How well do first-principles methods describe Fe5B2P (I4/mcm)?

Lattice constant c: calculated: DFT (PBEsol) 10.22 Å | lab: 10.332 Å (tetragonal Cr5B3-type, diffraction); 10.349 Å (tetragonal Cr5B3 type, 20 K, powder XRD); 10.364 Å (tetragonal)
Lattice constant a: calculated: DFT (PBEsol) 5.39 Å | lab: 5.477 Å (tetragonal Cr5B3 type, 20 K, powder XRD)
Volume: calculated: DFT (PBEsol) 9.276 Å³/atom; DFT (r2SCAN) 9.68 Å³/atom; DFT (PBE) 9.55 Å³/atom; PET-OMat-S (machine-learned potential) 9.485 Å³/atom | lab: 9.70 Å³/atom (diffraction)